Ni2InAlO5 (space group P-1) by r²SCAN+U => largest atomic moment 1.71 μB, magnetisation 0.00 T, lead of parallel spins over the best other order -37 meV per magnetic atom
LuBiMn2Si2O10 (space group C2) by HSE => mean altermagnetic splitting in HSE06 0.049 eV
AlB2Fe2 MAB phase by r²SCAN => volume 9 Å³ per atom [measured: volume = 9.28 Å³/atom (diffraction)]
AlMo3N5 (space group P2/c) by r²SCAN => density 6.99 g/cm³, energy above competing phases 16 meV/atom, cohesive energy 5.72 eV/atom, states at Fermi level 0.07 per eV per atom
Mg4SnO5 (space group C2) by r²SCAN+rVV10 => density 4.38 g/cm³, energy above competing phases 131 meV/atom, cohesive energy 5.08 eV/atom
CaO6P2Ti (space group P21) by r²SCAN+U => formation energy -2.8 eV per atom
CCoTh (space group P42/mmc) by r²SCAN => density 10.10 g/cm³, energy above competing phases 2 meV/atom, cohesive energy 6.40 eV/atom, states at Fermi level 0.43 per eV per atom
Cu2Ga2O5 (space group P-1) by r²SCAN => largest atomic moment 0.61 μB, magnetisation 0.00 T, lead of parallel spins over the best other order -50 meV per magnetic atom